* Na2TeO3 (Pma2), +1.5% uniaxial strain along [100], other dimensions held: HSE06@PBE theoretical smallest direct gap 4.435 eV
* B1 KF, +2.4% equibiaxial strain in (001), other strain components zero: PBE0@PBE theoretical smallest direct gap 8.892 eV [observed: unstrained KF (Fm-3m): optical gap 9.8 eV (lowest absorption peak)]
* ordered Mo0.25W0.75Se2, 2D form, lattice parameters set to MoW3S8 values: HSEsol theoretical smallest direct gap 1.964 eV
* cubic double perovskite Sr2ZnMoO6, (110) in-plane biaxial strain of +2.25%: DFT (PBEsol) theoretical smallest direct gap 2.288 eV
* ordered Zr0.5Ti0.5O2 (I-4m2): HSE06 hybrid DFT theoretical smallest direct gap 3.979 eV [observed: Zr0.5Ti0.5O2 (alloy, Pbcn): band gap 3.65 eV (diffuse reflectance at room temperature)]
* YAlBN3 (P3m1): HSEsol theoretical smallest direct gap 2.934 eV
* InGaZnO4 (R3m), -1.5% [0001] uniaxial strain, lateral dimensions fixed: DFT (PBEsol) theoretical smallest direct gap 1.230 eV [observed: unstrained InGaZnO4 (R-3m): band gap 3.5 eV (single crystal)]
* MgPb4Se3Te2 (Cm), [100], [010] shear strain component = +2.25%: DFT-LDA theoretical smallest direct gap 0.851 eV
* cubic LaAlO3 (Pm-3m), -3% uniaxial strain along [001]: HSE06@PBE theoretical smallest direct gap 5.034 eV [observed: unstrained LaAlO3 (perovskite, R-3c): band gap 5.6 eV]
* ordered K0.5Li0.5TaO3 (Cmmm): DFT (PBEsol) theoretical smallest direct gap 2.107 eV
* ordered Ge0.4Si0.6 (Cm), under an applied pressure of 3 GPa: DFT (PBE) theoretical smallest direct gap 0.816 eV
* Li3PO4 (Pnma), (001) in-plane biaxial strain of -2%: DFT (PBEsol) theoretical smallest direct gap 5.971 eV [observed: unstrained Li3PO4 (Pnma): optical gap 8.37 eV (single crystal, 78 K, optical absorption edge at K = 100 cm-1)]
* ordered Sn0.75Ge0.25O (Cm), +2% [001] uniaxial strain, lateral dimensions fixed: DFT (PBE) theoretical smallest direct gap 1.648 eV
* ordered In0.5Ga0.5P (R3m), lattice parameters set to InGaAs2 values: HSE06 hybrid DFT theoretical smallest direct gap 0.641 eV [observed: unstrained In0.5Ga0.5P (R3m): band gap 1.8 eV (spontaneously ordered sample, approximate value)]
* ZrSiO4 (P2/c): HSE06 hybrid DFT theoretical smallest direct gap 5.524 eV
* ordered Cd0.5Zn0.5Se0.5Te0.5 (P3m1), (11-20) in-plane biaxial strain of +0.75%: HSE06 hybrid DFT theoretical smallest direct gap 1.474 eV
* tetragonal PbTiO3, +1.2% uniaxial strain parallel to [100]: r2SCAN meta-GGA theoretical smallest direct gap 3.243 eV
* rock-salt TlI, (001) in-plane biaxial strain of +0.5%: GW (G0W0@PBE) theoretical smallest direct gap 3.363 eV [observed: unstrained TlI (Cmcm): band gap 2.8 eV]
* Zn3InAlO6 (R3m), (0001) in-plane biaxial strain of +1%: DFT-LDA theoretical smallest direct gap 1.421 eV
* Li3N (P6/mmm), (0001) in-plane biaxial strain of +1%: GW (G0W0@PBE) theoretical smallest direct gap 1.944 eV
* In3Ga2AlN6 (Cm): DFT (PBE) theoretical smallest direct gap 0.749 eV
* zinc-blende InP (F-43m), -1.5% biaxial strain in the (001) plane: DFT (PBE) theoretical smallest direct gap 0.707 eV [observed: unstrained InP (sphalerite, F-43m): band gap 1.35 eV (at Γ)]
* ordered Mg0.25Cd0.5Zn0.25O (P3m1), (10-10) in-plane biaxial strain of +2.4%: HSE06 hybrid DFT theoretical smallest direct gap 1.423 eV
* alpha-LiAlO2 (R-3m): DFT-LDA theoretical smallest direct gap 6.537 eV
* Na2La2Zr3O10 (I4/mmm), on the lattice of Na2La2Ti3O10: B3LYP theoretical smallest direct gap 5.173 eV
* SnHfSiO6 (P2), under an applied pressure of 3 GPa: DFT (PBE) theoretical smallest direct gap 3.651 eV
* SiO2 (Ima2): HSE06@PBE theoretical smallest direct gap 7.596 eV [observed: SiO2 (P42/mnm): optical gap 8.75 eV (single crystal, 290 K, optical absorption threshold)]
* CrS2, 2D form: DFT (PBE) theoretical smallest direct gap 0.938 eV
* NbVO5 (Cm), [010], [100] shear strain component = +6.75%: rSCAN theoretical smallest direct gap 2.252 eV
* ZrSn2GeSi2N8 (Pm), -4.5% uniaxial strain parallel to [001]: r2SCAN meta-GGA theoretical smallest direct gap 1.833 eV
* CuAu-ordered GaSb0.5As0.5, (100) in-plane biaxial strain of +0.75%: B3LYP (remark: doubtful: the run may have ended in a false, metastable or unconverged electronic or spin state) theoretical smallest direct gap 0.158 eV [observed: unstrained GaSb0.5As0.5 (alloy, F-43m): band gap 0.81 eV]
* CsKMgSe2 (P-4m2): HSE06@PBE theoretical smallest direct gap 2.768 eV